With HSE, we obtain for orthorhombic VSr3O6 (Cmc21) a sizes of the largest moments within atomic spheres (O) of 0.48 μB.
Calculations on Li2PbMnI6 (R3) with HSE yield a sizes of the largest moments within atomic spheres (Mn) of 4.62 μB.
Calculations on hexagonal ordered NbSe1.5S0.5 (P-6m2) with HSE yield a sizes of the largest moments within atomic spheres (Nb) of 0.59 μB.
With HSE, we obtain for orthorhombic Al4Fe2Si5O18 (Cccm) a sizes of the largest moments within atomic spheres (Fe) of 3.53 μB.
With HSE, we obtain for monoclinic V2ScO6 (Cm) a sizes of the largest moments within atomic spheres (V) of 0.72 μB.
Calculations on triclinic TiIn2TlBr6 (P-1) with HSE yield a sizes of the largest moments within atomic spheres (Ti) of 0.86 μB.
With HSE, we obtain for tetragonal Ti2Ce3N6 (I4/mmm) a sizes of the largest moments within atomic spheres (Ce) of 0.90 μB.
With HSE, we obtain for β-Mn2GeO4 a sizes of the largest moments within atomic spheres (Mn) of 4.24 μB.
With HSE, we obtain for orthorhombic GaMnSr2O5 (Fmmm) a sizes of the largest moments within atomic spheres (Mn) of 3.24 μB. Measurements on GaMnSr2O5 (Ima2) find an ordered moment of 3.16 μB (for Mn, neutron powder diffraction).
Calculations on triclinic Mn3SnP6O24 (P1) with HSE yield a sizes of the largest moments within atomic spheres (Mn) of 2.58 μB and a sizes of the largest moments within atomic spheres (O) of 0.20 μB.
Calculations on trigonal UCaKBr6 (P-31c) with HSE yield a sizes of the largest moments within atomic spheres (U) of 2.79 μB.
Calculations on triclinic Ta2CrO6 (P-1) with HSE yield a sizes of the largest moments within atomic spheres (Cr) of 3.12 μB.
Calculations on trigonal UAg2Cs3Br9 (P-3m1) with HSE yield a sizes of the largest moments within atomic spheres (U) of 1.94 μB.
Calculations on AgTi4(PO4)6 (P-1) with HSE yield a sizes of the largest moments within atomic spheres (Ag) of 0.53 μB.
Calculations on BiCrI6 (C2) with HSE yield a sizes of the largest moments within atomic spheres (Cr) of 3.19 μB.
Calculations on orthorhombic Cr2Ni3O8 (C2221) with HSE yield a sizes of the largest moments within atomic spheres (Ni) of 1.69 μB and a sizes of the largest moments within atomic spheres (Cr) of 0.79 μB.
With HSE, we obtain for Cs4CuSb2Cl12 (C2/m) a sizes of the largest moments within atomic spheres (Cu) of 0.59 μB.
With HSE, we obtain for monoclinic CrAl2O5 (C2/c) a sizes of the largest moments within atomic spheres (Cr) of 1.73 μB.
Calculations on triclinic UP2O7 (P1) with HSE yield a sizes of the largest moments within atomic spheres (U) of 1.69 μB.
Calculations on Ag3ThI2Cl6 (C2/m) with HSE yield a sizes of the largest moments within atomic spheres (I) of 0.15 μB and a sizes of the largest moments within atomic spheres (Ag) of 0.12 μB.
Calculations on Rb2VO(P2O7) (P212121) with HSE yield a sizes of the largest moments within atomic spheres (V) of 0.70 μB.
Calculations on monoclinic CrFeO4F (C2/c) with HSE yield a sizes of the largest moments within atomic spheres (Fe) of 4.04 μB.
With HSE, we obtain for rhombohedral RhNi3Cs2F12 (R-3m) a sizes of the largest moments within atomic spheres (Ni) of 1.58 μB.
Calculations on Na6(AsF6)F6 (P-1) with HSE yield a sizes of the largest moments within atomic spheres (F) of 0.48 μB.